First-principles data

LiAg3I4 (I-42m, #121) by GFN1-xTB (tight binding) → volume 34.4 Å³/atom
K2TlVSe4 (I-42m, #121), -1% uniaxial deformation along [001] by HSE → volume 31.1 Å³/atom
Sr2AlNbO6 (Fm-3m) by MACE-MPA-0+D3(BJ) (machine-learned potential) → volume 12.0 Å³/atom
HgAl2 (Fm-3m, #225) by DFT-LDA → volume 19.8 Å³/atom
magnesium metavanadate (MgV2O6) (C2/m, #12), biaxial ε∥ = -0.8%, (010) plane by r²SCAN → volume 12.8 Å³/atom [measured: unstrained MgV2O6 (C2/m): volume 11.28 Å³/atom (diffraction)]
ScMo5 (Cmmm, #65) by r²SCAN → volume 16.2 Å³/atom
SrCaBi2O6 (R3, #146), biaxial ε∥ = -0.75%, (10-10) plane by revPBE0 → volume 15.4 Å³/atom
stannite Zn2CuInS4 (I-42m, #121) by GGA-PBEsol → volume 20.0 Å³/atom
CrB-type yttrium monosilicide by AM05 → volume 21.0 Å³/atom
Zn2SeTe (P3m1, #156) by Stillinger-Weber (force field) → volume 25.6 Å³/atom
ScMnPb (P6_3/mmc, #194) by MACE-MPA-0 (machine-learned potential) → volume 20.8 Å³/atom
SnHfSiGeO7 (P1), -1.2% uniaxial strain along [001] by GGA-PBEsol → volume 13.1 Å³/atom